DFT results

Crystal & Space group & Case & Theory & Remark & Cell volume per atom [A^3/atom] & measured \\
\hline
Ti2CoCu & P4/mmm & - & DFT-PBEsol & - & 13.3 & - \\
NbTiSi4 & C2/m & +1.5% biaxial strain in the (001) plane & DFT (LDA) & - & 14.4 & - \\
Mg3ZnO4 & Cmmm & -0.8% uniaxial strain along [010] & rigid-ion Morse (force field) & - & 9.4 & - \\
ZnTiRh$_{2}$ intermetallic & #225 & - & DFT (LDA) & - & 13.3 & - \\
lutetium nickel silicide Lu$_{2}$Ni$_{3}$Si$_{5}$ & #72 & - & DFT-PBE & - & 14.7 & - \\
Mn$_{3}$Pt intermetallic & #221 & - & PET-OMat-S (machine-learned potential) & not the ground state & 13.1 & - \\
Ta$_{2}$Co intermetallic & #140 & biaxial ε$_{∥}$ = -1%, (001) plane & DFT-PBE & - & 15.4 & unstrained Ta2Co (I4/mcm): volume 15.49 Å³/atom (diffraction) \\
hafnium niobium titanium silicide HfNbTi$_{2}$Si$_{4}$ & #47 & pressure: 5 GPa & PET-OMAD-S (machine-learned potential) & - & 14.8 & - \\
potassium tetrafluoromanganate(II) (K$_{2}$MnF$_{4}$) & #139 & - & DFT-PBEsol & - & 16.4 & - \\
Al$_{3}$AsSb$_{2}$ & #44 & - & DFT-PBE & - & 27.9 & - \\
Ni$_{4}$In intermetallic & #187 & - & PET-OMat-S (machine-learned potential) & - & 13.1 & - \\
copper indium chloride CuInCl$_{4}$ & #65 & pressure: 6 GPa & MACE-MPA-0 (machine-learned potential) & - & 21.2 & - \\
iridium cobalt silicide IrCo$_{3}$Si$_{4}$ & #146 & - & GFN1-xTB (tight binding) & - & 12.4 & - \\
tungsten hafnium oxide WHfO$_{4}$ & #65 & - & MACE-MPA-0 (machine-learned potential) & doubtful: it relaxed to a cell whose proportions differ from the given one's by over 8% & 12.7 & - \\
titanium aluminide (TiAl) & #187 & - & DFT-PBE & - & 16.7 & - \\
B$_{2}$NAs & #187 & - & GFN1-xTB (tight binding) & doubtful: it relaxed to a cell whose proportions differ from the given one's by over 8% & 12.3 & - \\